Calculated properties

* Sc2TiO5 (Cmc21): perturbation theory (r²SCAN+U) electronic permittivity, as AMSET was given it 4.4
* LiTi3O6(10-1) surface (C2/m): r2SCAN work function 3.3 eV
* Sc3SiSe2 (C2/m): r2SCAN net magnetic moment 0.0 μB per atom
* Ga2GeSe (P-4m2): HSE06 theoretical least direct gap 0.86 eV
* Ti8O13 (R-3): r²SCAN+U+rVV10 volume 12 Å³ per atom
* Zn2GaO2N (Cmc21): r²SCANh theoretical band gap 2.4 eV
* Ca2BiScO6 (P21/c): HSE06 theoretical band gap 3.8 eV
* BaTh3As4 (R-3m), (0001) surface: r²SCAN+rVV10 surface energy 1.1 J/m²
* TaNb3Te8 (P2/m): r2SCAN least plasma energy over polarisations 1.51 eV, ratio of the second-greatest to the greatest of the three principal plasma energies 0.67, plasmonic quality −ε1/ε2 at 633 nm 0.00
* Y4AuGa12 (Im-3m): r2SCAN net magnetic moment 0.0 μB per atom
* AuGeTe (Pmn21): r²SCAN+rVV10 spin polarisation of the current, negative for the minority spin 0.00 %, root-mean-square Fermi velocity 6.63 10⁵ m/s, lowest plasma frequency of any direction 1.40 eV, resistivity times mean free path 25.6 10⁻¹⁶ Ω m², resistivity times mean free path, along the best axis 15.7 10⁻¹⁶ Ω m², resistivity times mean free path, along the worst axis 112.5 10⁻¹⁶ Ω m²
* Ca2LaCu6 (P6/mmm): r²SCAN, from the Fermi surface mean plasma frequency 4.67 eV
* yttrium vanadate (YVO4) (I41/amd), carriers: electrons, per-atom: 0.05: PBEsol superconducting temperature with 0.05 electrons per atom 0.0 K, superconducting temperature by anisotropic theory with 0.05 electrons per atom 0.0 K, electron-phonon coupling λ with 0.05 electrons per atom 0.060, logarithmic mean energy of the phonons that couple with 0.05 electrons per atom 32.0 meV
* β-Al2TiO5 (Cmcm): derived from the Bethe-Salpeter equation (on r²SCAN's bands, from G0W0's gap), with any spin-orbit correction photon energy of the first bright exciton, with its try's spin-orbit shift 4.67 eV
* LaCo2Ge2 (I4/mmm): r²SCAN+DMFT at 600 K with a fixed double counting, paramagnetic, with an assumed rate for phonons (remark: with mostly assumed scattering) resistivity at 600 K by DMFT 52 μΩ cm, Seebeck coefficient at 600 K by DMFT 0.1 μV/K
* Ir2Ge3 (R-3c), (11-20) surface: r2SCAN work function 4.7 eV
* Gd2NiAs2 (P63/mmc): r2SCAN density 8.20 g/cm³, energy above competing phases 28 meV/atom, cohesive energy 5.05 eV/atom, states at Fermi level 0.21 per eV per atom
* scheelite-type strontium molybdate(VI) (I41/a): r2SCAN lattice thermal conductivity along a at 300 K by the Boltzmann equation in r2SCAN 3.89 W/(m K), lattice thermal conductivity along b at 300 K by the Boltzmann equation in r2SCAN 3.89 W/(m K), lattice thermal conductivity along c at 300 K by the Boltzmann equation in r2SCAN 3.32 W/(m K), free path beyond which half of the heat is carried at 300 K by the Boltzmann equation in r2SCAN 16.5 nm, mean lattice thermal conductivity with one isotope of each element at 300 K by the Boltzmann equation in r2SCAN 3.76 W/(m K), share of the heat-carrying phonons' scattering that is by four-phonon collisions at 300 K by the Boltzmann equation in r2SCAN 7.8 % [experimental value: thermal conductivity 4.2 W/(m K) (in the basal plane, 300 K), thermal conductivity 4.16 W/(m K) (along c, 295 K, quoted from Flournoy and Brixner 1965)]
* SrCu2O3 (Cmmm): the spin-polarised Bethe-Salpeter equation (on G0W0's levels from HSE06) energy of the lowest d-d exciton by the Bethe-Salpeter equation 2.18 eV
* TaCuGe (Pnma): r2SCAN formation energy -0.2 eV per atom
* Nb2VB6 (P6/mmm): r²SCAN+rVV10, from the Fermi surface mean plasma frequency 6.67 eV
* ThTl3(211) surface (Pm-3m): r2SCAN surface energy 0.8 J/m²
* B2 HfCo(211) surface (Pm-3m): r2SCAN surface energy 2.5 J/m²
* Ti2ReHg (Fm-3m): r²SCAN+rVV10 net magnetic moment 0.0 μB per atom